Ca$_5$Mg (space group P$\bar{6}$m2), (11$\bar{2}$0)-oriented surface, 7.6 Å thick layer; DFT (r2SCAN); surface energy per unit area: 0.5 J/m²
PtAu$_3$ (space group I4/mmm), (1 0 0)-oriented surface, 10.3 Å thick layer; r2SCAN+SOC (remark: doubtful: it includes the strain energy of another functional's geometry); surface energy per unit area: 1.4 J/m²
Cu$_3$AgGa$_2$Al$_2$Te$_8$ (space group C2); DFT (PBEsol); mixing energy relative to Cu$_2$GaAlTe$_4$ and Ag$_2$GaAlTe$_4$ in the I$\bar{4}$2m structure: 3.110 meV atom⁻¹
In$_2$Ga$_6$Se$_7$S (space group P3m1), As at the Se position (site 3 of 7), sublattice concentration 1/21; PBEsol+D3(BJ); calculated max. energy gap near E$_F$: 0.246 eV; calculated electronic gap between occupied and empty levels: 0.000 eV
wolframite-type gallium tantalate, Zn at the Ta position, sublattice concentration 1/4; HISS; calculated max. energy gap near E$_F$: 2.632 eV; calculated electronic gap between occupied and empty levels: 0.425 eV; total magnetic moment per cell: 3 μB; maximum local spin moment: 0.842 μB [observed: undoped GaTaO4 (P2/c): band gap 4.61 eV (powder, diffuse reflectance)]
rutile-type palladium(II) fluoride (space group P4$_2$/mnm); DFT (r2SCAN); a-axis lattice constant: 4.759 angstrom; c lattice constant: 3.570 angstrom; ρ$_{calc}$: 5.932 g/cm3; average nearest-neighbour interatomic distance: 2.035 angstrom; minimum nearest-neighbour distance: 2.035 angstrom [observed: a = 4.931, c = 3.367 Å (rutile), density 5.8 g/cm³ (tetragonal)]
Rb$_3$RhH$_6$ (space group Fm$\bar{3}$m), Cs at the Rb position (6-fold site), sublattice concentration 1/12; hybrid DFT (HSE06); calculated max. energy gap near E$_F$: 4.437 eV; calculated electronic gap between occupied and empty levels: 4.437 eV
Sr2Pt4Zn3Ga (space group C222); DFT (r2SCAN); a-axis lattice constant: 6.066 angstrom; b: 6.099 angstrom; c lattice constant: 10.52 angstrom